PBE+D3 run on ZnCdS₂ in P3m1, trigonal finished: average volume per atom = 22.4 Å^3/atom
MACE-MPA-0 (machine-learned potential) run on Nb₃TaAs₂Sb₂ in Cm, monoclinic finished: average volume per atom = 19.5 Å^3/atom
DFT-PBEsol run on gallium sesquisulfide in R-3c, rhombohedral finished: average volume per atom = 17.9 Å^3/atom [expt.: Ga2S3 (Cc): volume = 21.34 Å³/atom (294 K, diffraction)]
DFT-PBEsol run on W2GeSi3 in Amm2, -3% biaxial strain in the (100) plane finished: average volume per atom = 13.1 Å^3/atom